Simulation summary

[r2SCAN+rVV10] δ-gallium selenide (P63mc): atomic volume = 24.6 Å^3/atom [observed: volume = 24.41 Å³/atom (diffraction)]
[HSE06] HgInPSe (R3m): calculated lowest direct bandgap = 0.64 eV
[r2SCAN] KZr12Te16 (potassium zirconium telluride) (P-1): net magnetization = 0.00 Bohr magnetons per atom
[r2SCAN+U] Fe7O16Si4 (P21/c), (100) face: adsorption energy E_ads of H2O on a surface metal or metalloid cation = -1.38 eV, adsorption energy E_ads of NH3 on a surface metal or metalloid cation = -1.58 eV, H2O adsorption energy minus NH3 adsorption energy on a metal/metalloid cation = 0.20 eV
[r2SCAN+rVV10] rubidium cadmium bromide (Pnma): bulk modulus B0 = 22 GPa
[r2SCAN] Y15WAu16 (Fm-3m): rigidity modulus = 32 GPa, Young's modulus (Y) = 86 GPa
[r2SCAN+rVV10] ScB4 (scandium boride) (P4/mbm): net magnetization = 0.00 Bohr magnetons per atom
[HSE06] ilmenite sodium bismuthate (R-3): calculated lowest direct bandgap = 2.76 eV
[r2SCAN] rock salt zirconium monoboride: rigidity modulus = 85 GPa, Young's modulus (Y) = 218 GPa
[r2SCAN] Pr2InGe2 (praseodymium indium germanide) (P4/mbm), (310) face: vacuum work function = 3.35 eV
[r2SCAN] rock salt CMg: formation energy = 1.27 eV atom⁻¹
[r2SCAN] potassium tetraiodozincate (P21/m): atomic volume = 42.0 Å^3/atom
[r2SCAN] Zr-Rh compound ZrRh7 (Fm-3m): vF (rms) = 5.37 10⁵ m/s, Drude plasma frequency for E ∥ a = 6.63 eV, intraband plasma frequency for b-axis polarisation = 6.63 eV, c-axis plasma energy ħω_p = 6.63 eV
[PBEsol] GeIn2Te (I-42d): formation energy = -0.10 eV atom⁻¹
[the study of doping limits (r2SCAN+rVV10, against HSE06's band edges)] Bi3InS6 (P21/m): n-type dopability limit below the conduction-band minimum (CBM) = 0.28 eV
[an estimate of Ce³⁺'s light (PBEsol ΔSCF and a learned potential's force constants, scaled to measurement)] FGdMoO4 (P21/c): predicted energy of the 5d–4f luminescence of Ce³⁺ = 2.53 eV
[a Pourbaix diagram (r2SCAN, with tabulated energies of ions and oxides)] Be35RhO36 (P3m1), pH: 7: ΔG_pbx (pH 7, 1.23 V) = 0.08 eV atom⁻¹, mole fraction of constituent elements other than O and H leached or evolved as gas at 1.23 V, pH 7 = 0.00 %, volume of oxygen-bearing solid decomposition products relative to the original volume at 1.23 V and pH 7 = 1.0
[r2SCAN] Li8TaNb7O24 (R3): rigidity modulus = 41 GPa, Young's modulus (Y) = 106 GPa
[the study of doping limits (r2SCAN, against HSE06's band edges)] Ga2GeSe (I-42d): n-type dopability limit below the conduction-band minimum (CBM) = 0.15 eV, EF − EV at the p-type doping limit = 0.14 eV
[r2SCAN] SrLaAuSi3 (Fmmm): mass density = 6.10 g/cm³, E_compound − E_competing phases = 36 meV/atom, cohesive energy of the solid = 4.62 eV atom⁻¹, density of states at the Fermi energy = 0.43 per eV per atom
[r2SCAN] FeGeSi30 (P1): bulk modulus B0 = 96 GPa
[r2SCAN] Co4Ga3Ge (cobalt gallium germanide) (P4/mmm), (001) face: vacuum work function = 4.58 eV
[r2SCAN] Y2HfO5 (yttrium hafnium oxide) (Cmcm): mass density = 5.85 g/cm³, E_compound − E_competing phases = 51 meV/atom, cohesive energy of the solid = 7.43 eV atom⁻¹
[r2SCAN, by a search for non-collinear orders] BCo6Si2 (P-62m): net magnetic moment (non-collinear calculation) = 0.00 μB per formula unit
[r2SCAN+rVV10] ScSe4Te (C2/m), (110) face: vacuum work function = 4.93 eV
[r2SCAN] SrGa2As2 (strontium gallium arsenide) (P2/m), (210) face: ionisation energy = 3.70 eV
[r2SCAN+rVV10] ordered CuGa0.5Al0.5Te2 (C2): rigidity modulus = 28 GPa, Young's modulus (Y) = 72 GPa
[r2SCAN] ScNbP (scandium niobium phosphide) (Pnma), (001) face: surface formation energy = 1.92 J m⁻²
[PBEsol] CuNb3O8 (copper niobium oxide) (P21/c): bulk modulus B0 = 144 GPa
[HSE06] Ba4Bi2O (I4/mmm): formation energy = -1.60 eV atom⁻¹
[r2SCAN] terbium manganite (P63cm): rigidity modulus = 76 GPa, Young's modulus (Y) = 199 GPa
[r2SCAN+rVV10] K4ZrTe4 (potassium zirconium telluride) (P42/nmc): net magnetization = 0.00 Bohr magnetons per atom